Simulation summary

At the GGA-PBE level, ordered Mo0.5W0.5Ru2Co (space group P-6m2) (2 + 2 superlattice) shows a N(E) within ~0.4 eV of EF of 1.175 states/eV per atom, a spin polarization ratio near the Fermi energy of -5.75 % and a max. atomic spin moment ms of 1.368 μ_B.

According to WC, face-centered cubic technetium has a N(E) within ~0.4 eV of EF of 1.108 states/eV per atom, a directionally averaged bare plasma frequency of 10.34 eV and a mean ρ0 × λ over crystal directions of 3.516 10⁻¹⁶ Ω m².

At the GGA-PBEsol level, CoNiSi4 (space group P4/mmm) (1 + 1 superlattice) shows a N(E) within ~0.4 eV of EF of 0.198 states/eV per atom.

According to LDA, GaNiZn2Sb2 (space group P-4m2) (1 + 1 superlattice) has a N(E) within ~0.4 eV of EF of 0.401 states/eV per atom.

According to SCAN, ordered AlAs0.5P0.5 (space group Pmmm) (3 + 3 superlattice) has a N(E) within ~0.4 eV of EF of 0.288 states/eV per atom.

According to LAK, MgInNb6 (space group P-4m2) (2 + 2 superlattice) (remark: doubtful: the average over energy may be far from the value at the Fermi level itself, and can even change the other way) has a N(E) within ~0.4 eV of EF of 1.156 states/eV per atom.

According to LDA, Co6NiPd (space group Pmm2) (1 + 1 superlattice) has a N(E) within ~0.4 eV of EF of 1.026 states/eV per atom, a spin polarization ratio near the Fermi energy of -56.61 % and a max. atomic spin moment ms of 1.667 μ_B.

According to LDA, CdAg (space group P-6m2) (1 + 1 superlattice) has a N(E) within ~0.4 eV of EF of 0.300 states/eV per atom.

According to WC, Pt2NiPdGe2Si2 (space group Pm) (1 + 1 superlattice) has a N(E) within ~0.4 eV of EF of 0.294 states/eV per atom.

At the GGA-PBEsol level, ordered Hf0.25Zr0.25Ti0.5Si0.5Ge0.5 (space group Pm) (1 + 1 superlattice) shows a N(E) within ~0.4 eV of EF of 0.369 states/eV per atom.

At the r²SCAN level, LaThZn4 (space group Pmma) (2 + 2 superlattice) shows a N(E) within ~0.4 eV of EF of 0.874 states/eV per atom.

At the r2SCAN+rVV10 level, ZrSnSe4 (space group P2/m) (remark: doubtful) shows a N(E) within ~0.4 eV of EF of 0.183 states/eV per atom.

According to r²SCAN, YCu2SiGe (space group I4mm) has a N(E) within ~0.4 eV of EF of 0.213 states/eV per atom.

According to GGA-PBEsol, Sc2NbVSi4 (space group Pm) (1 + 1 superlattice) has a N(E) within ~0.4 eV of EF of 0.458 states/eV per atom.

According to GGA-PBEsol, face-centered cubic rhodium metal has a N(E) within ~0.4 eV of EF of 1.340 states/eV per atom, a directionally averaged bare plasma frequency of 10.22 eV and a mean ρ0 × λ over crystal directions of 3.220 10⁻¹⁶ Ω m². When it is measured, the plasma energy is 4.16 eV (from infrared Drude fit, optical). When Rh (Fm-3m) is measured, the product of resistivity and mean free path is 4.5 10⁻¹⁶ Ω m² (film, by Fuchs' model, Fuchs-Sondheimer fit of resistivity against thickness).

According to GGA-PBEsol, ordered Hf0.5Ti0.5TaN2 (space group P2/m) has a N(E) within ~0.4 eV of EF of 0.392 states/eV per atom.